DFT results

Task: estimate the DFT (r2SCAN) result for VGaF6 (space group R-3, No. 148) (cell parameters taken from NiGaF6).
Answer: highest spin moment of any atom 1.648 μ_B

As measured, unstrained CuWO4 (P-1) has an ordered moment of 0.67 μB (for Cu).
Q: What does DFT (PBEsol) give for monoclinic wolframite-type CuWO4 (space group P2/c, No. 13) (biaxially strained by +2% in the (010) plane) (remark: not the ground state)?
A: The highest spin moment of any atom is 0.607 μ_B and the elastic strain energy is 4.277 meV atom⁻¹.

Q: What does HISS give for Ba2FeTaO6 (space group Fm-3m, No. 225) (remark: not the ground state)?
A: The highest spin moment of any atom is 4.280 μ_B.

Q: What does TASK give for Rb2MnCl5Br (space group I4mm, No. 107)?
A: The highest spin moment of any atom is 3.366 μ_B.

Q: What does hybrid DFT (HSE06) give for HfV2MoO6 (space group R3, No. 146) (remark: doubtful: the run may have ended in a false, metastable or unconverged electronic or spin state)?
A: The highest spin moment of any atom is 2.435 μ_B.

Q: What does WC give for VFeSb (space group P63/mmc, No. 194) (under uniaxial strain of -1.5% in the [1-100] direction) (remark: doubtful)?
A: The highest spin moment of any atom is 0.000 μ_B and the spin polarization near E_F is 13.64 %.

Q: What does hybrid DFT (HSE06) give for MnSe (space group Cmc21)?
A: The highest spin moment of any atom is 4.529 μ_B.

Task: estimate the TM result for CaMnF6 (space group R-3, No. 148) (under uniaxial strain of -1.5% in the [0001] direction).
Answer: highest spin moment of any atom 2.669 μ_B

Q: What does hybrid DFT (HSE06) give for Co3Ag3O4 (space group R-3m, No. 166) (remark: not the ground state)?
A: The highest spin moment of any atom is 2.477 μ_B.

In experiments on unstrained NiMoO4 (C2/m), the ordered moment is 1.45 μB (for Ni, 1.5 K, neutron powder diffraction).
Task: estimate the hybrid DFT (HSE06) result for wolframite-type NiMoO4 ((001) in-plane biaxial strain of -3%, no out-of-plane cell relaxation) (remark: not the ground state).
Answer: highest spin moment of any atom 1.716 μ_B, elastic strain energy 23.52 meV atom⁻¹ and average in-plane stress (tensile positive) -12.82 GPa

Q: What does r2SCAN-L give for CuSiO3 (space group Pmma) (+1% biaxial strain in the (001) plane, other dimensions held) (remark: not the ground state)?
A: The highest spin moment of any atom is 0.668 μ_B.

Task: estimate the hybrid DFT (HSE06) result for HfV3O8 (space group Immm, No. 71).
Answer: highest spin moment of any atom 0.885 μ_B

In the lab, unstrained MnGa2Se4 (I-4) shows an ordered moment of 4.8 μB (for Mn, neutron powder diffraction at 4.2 and 3 K).
Q: What does DFT (r2SCAN) give for defect chalcopyrite MnGa2Se4 ((001) in-plane biaxial strain of -3.6%, no out-of-plane cell relaxation)?
A: The highest spin moment of any atom is 4.363 μ_B, the elastic strain energy is 18.26 meV atom⁻¹ and the average in-plane stress (tensile positive) is -3.510 GPa.

Task: estimate the DFT (r2SCAN) result for Sr2Mn2OTe2F2 (space group I4/mmm, No. 139).
Answer: highest spin moment of any atom 4.147 μ_B

Q: What does DFT (LDA) give for CaReF6 (space group R-3, No. 148) (biaxially strained by +1% in the (11-20) plane)?
A: The highest spin moment of any atom is 2.435 μ_B.

Q: What does DFT (r2SCAN) give for VPbO2 (space group R-3m) (-1% uniaxial strain along [11-20])?
A: The highest spin moment of any atom is 1.590 μ_B.

Q: What does DFT (LDA) give for NaFeO3 (space group R-3c) (remark: not the ground state)?
A: The highest spin moment of any atom is 1.937 μ_B.

Q: What does WC give for TbSCl (space group P4/nmm, No. 129)?
A: The highest spin moment of any atom is 5.865 μ_B.

Q: What does PBEsol+SOC give for Sc4IrAu (space group P4/mmm, No. 123) (cell parameters taken from Ti4IrAu) (remark: doubtful: a missing or small moment may come from starting with too little spin, or none)?
A: The highest spin moment of any atom is 0.000 μ_B.

Task: estimate the WC result for LiSrCuF6 (space group P312, No. 149) (under uniaxial strain of +2.25% in the [1-100] direction).
Answer: highest spin moment of any atom 1.114 μ_B

Experiment gives CaFeOSe (Cmc21) an ordered moment of 3.52 μB (for Fe, 5 K, powder neutron diffraction).
Task: estimate the TASK result for CaFeOSe (space group P21, No. 4).
Answer: highest spin moment of any atom 3.532 μ_B

In the lab, unstrained Mn2InSbO6 (alloy, R3) shows an ordered moment of 3.2 μB (for Mn, 2 K, neutron powder diffraction).
Task: estimate the hybrid DFT (HSE06) result for Mn2InSbO6 (space group R3, No. 146) (cell parameters taken from Mg2InSbO6).
Answer: highest spin moment of any atom 4.326 μ_B

Task: estimate the AM05 result for La2CrMoO8 (space group C2, No. 5).
Answer: highest spin moment of any atom 1.609 μ_B

Q: What does optB86b-vdW give for CsOsF6 (space group R-3m, No. 166)?
A: The highest spin moment of any atom is 2.174 μ_B.

Task: estimate the PBEsol+SOC result for K2FeGeTe4 (space group I-42m, No. 121) (under uniaxial strain of -1% in the [001] direction).
Answer: highest spin moment of any atom 3.223 μ_B and largest orbital moment magnitude on any atom 0.095 μ_B

Q: What does PBEsol+SOC give for K2CoF2Br2 (space group C2/m, No. 12)?
A: The highest spin moment of any atom is 2.538 μ_B and the largest orbital moment magnitude on any atom is 0.191 μ_B.

Experiment gives RuBr3 (BiI3-type honeycomb, R-3) an ordered moment of 0.74 μB (for Ru, 3 K, neutron powder diffraction).
Q: What does PBE0 give for RuBr3 (space group C2/m)?
A: The highest spin moment of any atom is 0.883 μ_B.

Task: estimate the DFT (PBEsol) result for Cu2MnSiSe4 (space group I-42m, No. 121) ((001) in-plane biaxial strain of +1.6%, no out-of-plane cell relaxation).
Answer: highest spin moment of any atom 4.225 μ_B, elastic strain energy 5.143 meV atom⁻¹ and average in-plane stress (tensile positive) 2.367 GPa

Task: estimate the r2SCAN+rVV10 result for LiFeF4 (space group Cmmm, No. 65) (under uniaxial strain of +1.6% in the [100] direction).
Answer: highest spin moment of any atom 4.120 μ_B, elastic strain energy 1.456 meV atom⁻¹ and uniaxial stress (tension positive) 2.706 GPa

Q: What does LAK give for Fr2MnI4Cl2 (space group I4/mmm, No. 139)?
A: The highest spin moment of any atom is 3.597 μ_B.

Task: estimate the hybrid DFT (HSE06) result for Ba2RuGaO6 (space group Fm-3m, No. 225) (remark: not the ground state).
Answer: highest spin moment of any atom 1.787 μ_B

Measurements on unstrained NiWO4 (P2/c) find an ordered moment of 2.25 μB (single crystal, for Ni, single-crystal neutron diffraction).
Task: estimate the PBEsol+U result for NiWO4 (space group P2/c, No. 13) (biaxially strained by +1% in the (001) plane) (remark: not the ground state).
Answer: highest spin moment of any atom 1.777 μ_B